1. HfMo2N3 in C2/m, -0.8% uniaxial strain along [010]: r²SCAN volume 10.6 Å³/atom
2. Ni2Cu3 in C2/m, uniaxially strained by -3% along [100]: MACE-MPA-0 (machine-learned potential) energy relative to the unstrained cell 7.746 meV/atom, uniaxial stress, positive in tension -7.316 GPa
3. GaAl5As6 in Pmm2: PBE0@PBE theoretical band gap 2.70 eV
4. ordered Ga0.5Al0.5P0.5Sb0.5 in P3m1: GGA-PBE shear modulus (Hill average) 33.27 GPa, Young's modulus (Hill average) 83.19 GPa, elastic constant C11 99.57 GPa, elastic constant C12 35.74 GPa, elastic constant C13 24.78 GPa, elastic constant C33 130.8 GPa
5. ordered Hf0.5Zr0.5TiMoN3 in Pm, +1% (001) biaxial strain: PET-OMAD-S (machine-learned potential) energy relative to the unstrained cell 2.300 meV/atom, mean in-plane stress, positive in tension 3.555 GPa
6. CoNiSn2 in P-3m1: MACE-MPA-0 (machine-learned potential) lowest optical phonon at the zone centre (negative if imaginary) 138.7 cm⁻¹
7. α-lithium aluminium oxide, +1% biaxial strain in (11-20), no Poisson relaxation: LDA mean distance to the nearest neighbour 1.949 Å, shortest distance from Li to its first shell of neighbours 2.090 Å, longest distance from Li to its first shell of neighbours 2.099 Å
8. rock-salt chromium(III) nitride: LDA (remark: not the ground state; doubtful) shear modulus (Hill average) 116.9 GPa, Young's modulus (Hill average) 313.3 GPa, elastic constant C11 624.3 GPa, elastic constant C12 178.7 GPa, elastic constant C44 73.55 GPa, Poisson's ratio (Hill average) 0.340; vs measured: Young's modulus = 400 GPa (298 K); CrN (Fm-3m): C11 = 540 GPa (film, X-ray diffraction strain analysis of a polycrystalline coating), Poisson's ratio = 0.22 (film)